Calculated properties

Within MACE-MPA-0 (machine-learned potential), Mg2CdHgSe4 (space group Pm, monoclinic) (+1.5% biaxial (100) strain at constant perpendicular cell length) is found to have a strain-induced change in total energy of 2.657 meV/atom and an average in-plane stress (tensile positive) of 0.912 GPa.
Within PET-OMAD-S (machine-learned potential), K2Mg2PAs (space group P4mm, tetragonal) is found to have a volume per atom of 25 Å3/atom.
TaIr2Cu (space group P4/mmm) was studied in SevenNet-l3i5 (machine-learned potential), where its lowest optical-branch frequency at the BZ center (negative for an imaginary mode) equals 87.25 1/cm.
TiPtS4 (space group P-3m1, trigonal) was studied in HSE06+D3(BJ), where its calculated smallest direct gap equals 0.772 eV.
Within r2SCAN, Ca2BiI (space group R-3m) is found to have a volume per atom of 36 Å3/atom.
Within BEEF-vdW, LaPd2Au2Ag (space group Imm2, orthorhombic) is found to have a volume per atom of 20 Å3/atom.
Within PBEsol, ZrTiCu4In2 (space group P4/mmm) (remark: without LO-TO splitting) is found to have a highest Γ-point phonon frequency of 237 1/cm.
Within rigid-ion Morse (force field), NiAs-type BaO (ε_biax = -2% in the (11-20) plane) (remark: without LO-TO splitting) is found to have a highest Γ-point phonon frequency of 480 1/cm. In the lab, unstrained BaO (Fm-3m) shows a highest zone-centre phonon of 146 cm⁻¹ (infrared TO mode).
Mo2IrNi (space group I4/mmm, tetragonal) was studied in r2SCAN, where its ρ0λ within the basal plane equals 7.428 10⁻¹⁶ Ω m² and its ρλ along the c-axis equals 16.16 10⁻¹⁶ Ω m².
BaPt3Ga2 (space group P6/mmm) was studied in OFR2, where its heat of formation equals -0.9 eV/atom.
Within r2SCAN, LaAgAs (space group P-6m2) is found to have a DOS within ~0.2 eV of EF of 0.740 states/eV per atom, a mean carrier speed at the Fermi energy of 3.270 10⁵ m/s, a Drude plasma energy ħω_p averaged over directions of 3.226 eV, an intraband plasma frequency ωp (E ∥ ab) of 3.273 eV, a c-axis unscreened plasma energy of 3.129 eV and an orientation-averaged ρλ product of 17.45 10⁻¹⁶ Ω m².
Within vdW-DF-C09, ScSb2 (space group I4/mcm, tetragonal) is found to have a heat of formation of -0.6 eV/atom.
AlSiCN (space group P3m1) (at 4 GPa) was studied in r2SCAN, where its calculated band gap Eg equals 3.9 eV.
ZrMoSe4 (space group C2/m, monoclinic) was studied in optB86b-vdW (remark: doubtful: it includes the strain energy of another functional's geometry), where its heat of formation equals -0.8 eV/atom.
AgGaTe2 (space group I-42d) was studied in AM05, where its heat of formation equals -0.2 eV/atom. Measurements on it find a formation enthalpy of -140.2 kJ/mol.
Within r2SCAN, Ga3BP4 (space group R3m, rhombohedral) is found to have a heat of formation of -0.3 eV/atom.
Within r2SCAN+D3(BJ), Ga3In2As4Sb (space group Cm, monoclinic) (remark: doubtful: it includes the strain energy of another functional's geometry) is found to have a heat of formation of -0.3 eV/atom.
ordered Cs2Se0.5Te0.5 (space group R-3m, rhombohedral) was studied in PBEsol (remark: doubtful), where its directionally averaged hole effective mass (harmonic mean) equals 1.982 mₑ.
zincblende MgTe (uniaxial [110] strain of +2%) was studied in r2SCAN (remark: without LO-TO splitting), where its highest Γ-point phonon frequency equals 238 1/cm. Experiment gives unstrained MgTe (phase not stated) a zone-centre TO phonon of 235 cm⁻¹ (300 K, Raman spectroscopy).
B2NP (space group Pmn2_1, orthorhombic) (uniaxial strain ∥ [010]: -2.25%, transverse dimensions constant) was studied in GFN1-xTB (tight binding), where its calculated smallest direct gap equals 2.207 eV.
RbSrCaO6I (space group R3) was studied in r2SCAN, where its ρ_calc equals 4.481 g/cm3, its average nearest-neighbour interatomic distance equals 2.075 Å, its lattice parameter a equals 6.221 Å, its c equals 14.47 Å, its average nearest-neighbor distance around Sr (CN = 6) equals 2.539 Å and its average nearest-neighbor distance around Ca (CN = 6) equals 2.427 Å.
RaAlInTe4 (space group I222, orthorhombic) (uniaxial [100] strain of +1.2%) was studied in PBEsol, where its volume per atom equals 37 Å3/atom.
W2MoGeC4 (space group P3m1, trigonal) (ε_biax = +1% in the (11-20) plane) was studied in r2SCAN (remark: without LO-TO splitting), where its highest Γ-point phonon frequency equals 709 1/cm.
SrGa2O4 (space group Fd-3m, cubic) was studied in LDA, where its calculated band gap Eg equals 2.0 eV. Measurements on SrGa2O4 (phase not stated) find an optical gap of 4.7 eV (optical absorption).